Computed values

In experiments on FePd (alloy, Fm-3m) at ambient pressure, the saturation moment per atom is 1.685 μB (magnetic induction). When L10 iron palladium [P4/mmm, no. 123] (at a pressure of 2.5 GPa) is calculated with DFT-PBEsol, the net magnetization is 1.60 μB per atom.